Calculated properties

| compound | symmetry | system | measured | theory | remark | static permittivity |
|---|---|---|---|---|---|---|
| Be5STe4 | Imm2 | - | - | r2SCAN | - | 8 |
| Li2CaOSe | P4/mmm | - | - | PBEsol | - | 35 |
| FrAgCu2Se2 | C2/m | - | - | r2SCAN | - | 7 |
| Ga2AlAs3 | Cmc21 | - | - | r2SCAN | - | 12 |
| KHBr2 | I4/mcm | - | - | r2SCAN | - | 8 |
| wolframite-type MgMoO4 | - | at 6 GPa | MgMoO4 (C2/m) at ambient pressure: static permittivity 7 (polycrystal, microwave measurement) | r2SCAN | - | 14 |
| HfSn2GeO8 | Cmm2 | - | - | PBEsol | - | 15 |
| chalcopyrite-type ZnGeP2 | - | - | static permittivity 11.48 (chalcopyrite) | r2SCAN | - | 12 |
| MgIn2SeS2Te | P1 | on the lattice of MgGa2SeS2Te | - | PBEsol | doubtful | 11 |
| Mg2Cd3Se3S2 | Cm | - | - | r2SCAN | - | 8 |
| Li5AlO4 | P2/m | - | - | PBEsol | - | 12 |
| RbLiGeF6 | P312 | +2.4% shear strain between [0001] and [1-100] | - | r2SCAN | - | 5 |